| compound | symmetry | system | method | remark | result | experimental value |
|---|---|---|---|---|---|---|
| MgGeN2 | P3m1 | (11-20) surface, 8.1 Å film | HSE06@PBE | - | computed smallest direct gap 1.864 eV | MgGeN2 (Pna21): band gap 4.28 eV (film, optical transmittance) |
| Pb4SnSe5 | R-3m | (11-20) surface, 8.6 Å film | PBEsol | - | mean distance to the nearest neighbour 2.827 Å; distance between the film's outermost nuclei 6.345 Å; shortest distance between two atoms 2.749 Å | - |
| RbMgHBr2 | Pmmm | - | PBEsol | - | lattice constant a 3.857 Å; lattice constant b 4.017 Å; lattice constant c 7.726 Å | - |
| TiS2 (titanium disulfide) | P-3m1 | 2D form, 1L nanosheet | PBE | doubtful | density of states within about 0.2 eV of the Fermi level 0.153 states/eV per atom | - |
| face-centered cubic cadmium | - | (001) surface plane, film 11.3 angstroms in thickness | PBE+D3(BJ)+SOC | - | work function 4.16 eV | Cd (P63/mmc): work function 4 eV (photoelectric) |
| Fe3Ni2 | C2/m | (100) surface plane, film 17.0 angstroms in thickness | PBEsol | - | density of states within about 0.2 eV of the Fermi level 1.100 states/eV per atom; spin polarisation near the Fermi level -51.28 %; largest spin moment on one atom 2.630 μB | - |
| ordered Zn0.5Cd0.5O | P4/mmm | (110) surface plane, film 9.0 angstroms in thickness | r²SCAN | - | surface energy 0.58 J/m² | - |
| SbAlSe3 | P3m1 | Sb-site Ti (Ti(Sb)), Ti doping level: 14.3% | LDA | doubtful: the moment doesn't fit the electron count, so bands are partly filled on this k-mesh | net spin moment of the cell 0.756 μB; largest spin moment on one atom 0.475 μB | - |